Calculated properties

GGA-PBE run on TaNbO5 (Pmm2), Mo substituting for Ta (7-fold site), 1 in 4 finished: cell parameter a = 3.850 Å, unit cell dimension b = 7.416 Å, length of lattice vector c = 6.200 Å, average distance from the dopant site to its 7 nearest neighbors = 2.063 Å, change in average atomic volume = -0.379 %
GGA-PBEsol run on ordered Hf0.25Zr0.25Ti0.5O2 (Pm, monoclinic), neutral Hf-on-Ti antisite (Hf_Ti) (site 2 of 2), 24 atoms per supercell, pure elements as reference (remark: doubtful) finished: E_f = -1.3 eV
GGA-PBE run on Ge2NiPd2PtSi2 (Pm, monoclinic) (remark: doubtful: it includes the strain energy of another functional's geometry) finished: ΔE_mix vs. Pm PtPd2NiGe4 and Pm PtPd2NiSi4 = 8.237 meV per atom
GGA-PBEsol run on B6Gd (Pm-3m, cubic), neutral missing B atom (v_B), supercell of 28 atoms finished: D(E) averaged from about 0.4 eV below to about 0.4 eV above EF = 0.424 states/eV per atom, degree of spin polarisation around EF = -64.72 %, total spin magnetic moment of the cell = 27.22 μ_B, maximum site-projected spin moment = 6.657 μ_B
GGA-PBE run on Hf2ZrC3 (P2/m) (remark: doubtful: it includes the strain energy of another functional's geometry) finished: heat of formation = -1.0 eV atom⁻¹
GGA-PBEsol run on AuGaAl, (110) film, about 11 Å thick finished: D(E) averaged from about 0.2 eV below to about 0.2 eV above EF = 0.311 states/eV per atom
GGA-PBE run on FeMnO6Sr2 (Fm-3m, cubic) finished: cell parameter a = 7.712 Å
GGA-PBE run on (110)-oriented B1 CdO surface, 11.8 Å thin film (remark: doubtful) finished: D(E) averaged from about 0.2 eV below to about 0.2 eV above EF = 0.128 states/eV per atom
DFT-LDA run on SrTe, (110) film, about 9 Å thick, with Pb for the outermost Sr finished: E_vac − E_VBM = 5.3 eV
revPBE run on ordered Mg0.5Zn0.5O (P4/mmm, tetragonal), Li atom occupying a Zn lattice site (Li_Zn), -1.5% biaxial strain in the (001) plane, 1/8 doping finished: ΔE_sub = 0.0 eV
GGA-PBEsol run on N2SiZn (R3m, rhombohedral) finished: elastic Debye temperature θD = 666.6 K
GGA-PBEsol run on L11 CuPt, Pd atom occupying a Pt lattice site (Pd_Pt), substitution level 1/16 finished: cell parameter a = 2.695 Å, length of lattice vector c = 12.76 Å, average distance from the dopant site to its 12 nearest neighbors = 2.663 Å, change in average atomic volume = -0.164 %
MACE-MPA-0 (machine-learned potential) run on ordered Mg0.125Zn0.875O (Pm, monoclinic), neutral missing O atom (v_O) (site 4 of 8), 32 atoms per supercell, pure elements as reference finished: E_f = 4.4 eV
GGA-PBEsol run on (010)-oriented B2FeNi surface (P2_1/m, monoclinic), 9.0 Å thin film (remark: doubtful: the k-mesh, or the interpolation on it, may be too coarse) finished: vacuum work function = 5.3 eV
r²SCAN run on CoFe2Ni (P-6m2, hexagonal) finished: D(E) averaged from about 0.4 eV below to about 0.4 eV above EF = 1.014 states/eV per atom, degree of spin polarisation around EF = -73.03 %, maximum site-projected spin moment = 2.773 μ_B
LDA+SOC run on ordered MoS1.5Se0.5 (Pm, monoclinic) finished: calculated band-gap energy = 0.7 eV; vs experiment: MoS1.5Se0.5 (alloy, P63/mmc): optical gap 1.79 eV (1 layer, photoluminescence)
PBE+D3 run on InSe (R3m, rhombohedral), free-standing 2D crystal, 1L (remark: doubtful: it includes the strain energy of another functional's geometry) finished: heat of formation = -0.5 eV atom⁻¹
GGA-PBEsol run on ordered Si0.375Ge0.625 (P-43m, cubic) finished: B0 = 78 GPa
GGA-PBE run on CoGeNiSi (P2_1, monoclinic) finished: D(E) averaged from about 0.2 eV below to about 0.2 eV above EF = 0.443 states/eV per atom
GGA-PBEsol run on ordered Na0.25Li0.75I (Pm-3m, cubic) finished: mass per unit volume = 4.130 g/cm^3, average nearest-neighbor distance = 3.026 Å, cell parameter a = 6.052 Å, average distance between Na and its 6 nearest neighbours = 3.026 Å, average distance between Li and its 6 nearest neighbours = 3.026 Å
MS2 run on (100)-oriented BaCuFTe surface (P4/nmm, tetragonal), 8.6 Å thin film finished: EA = 1.8 eV
r2SCAN+rVV10 run on ScB12 (Fm-3m), (001) surface, 3.7 Å film finished: vacuum work function = 6.0 eV
PBE+D3 run on (11-20)-oriented Mg2O3Zn surface (P-3m1, trigonal), 9.0 Å thin film (remark: doubtful: it includes the strain energy of another functional's geometry) finished: surface energy per unit area = 2.3 J m-2
GGA-PBEsol run on TiMo2RuN2 (Imm2), (100) surface, 4.2 Å film finished: vacuum work function = 3.9 eV